Computed values

formula; space group; functional; result; experiment
LiMn6Ge4Si2; P6/mmm; DFT-r2SCAN; "maximum on-site magnetic moment 2.46 μB; J_s 0.91 T; absolute DOS spin polarization at E_F 22 %; energy change from FM to the most stable non-FM ordering 16 meV per magnetic atom"; -
rhombohedral BaYbTe2; #166; DFT-PBE; formation enthalpy -1.65 eV atom⁻¹; -
RbCrHfF7; Amm2; r2SCAN+U; "maximum on-site magnetic moment 3.18 μB; J_s 0.00 T; energy change from FM to the most stable non-FM ordering -1 meV per magnetic atom"; -
tetragonal HgMn(SCN)4; #82; DFT-r2SCAN; total magnetic moment per atom 0.00 μ_B/atom; -
monoclinic Cs4MnS4; #10; DFT-r2SCAN; "ρ 3.57 g/cm³; formation energy ΔE_cp relative to the most competing phases 84 meV atom⁻¹; cohesive energy 3.14 eV atom⁻¹"; -
ilmenite-type MgGeO3; #148; DFT-HSE06; calculated E_g 5.94 eV; MgGeO3 (Pbca): optical gap = 5.68 eV (polycrystal, 295 K, diffuse reflectance)
HgCdO2; Cm; DFT-r2SCAN; mean atomic volume 15.8 A^3/atom; HgCdO2 (C2/m): volume = 15.04 Å³/atom (diffraction)
monoclinic MnSO4; #7; DFT-PBE; "maximum on-site magnetic moment 3.98 μB; J_s 0.00 T; energy change from FM to the most stable non-FM ordering -10 meV per magnetic atom"; MnSO4 (Cmcm): ordered moment = 4.8 μB (for Mn, at 4.2 K, by neutron diffraction, on a polycrystal)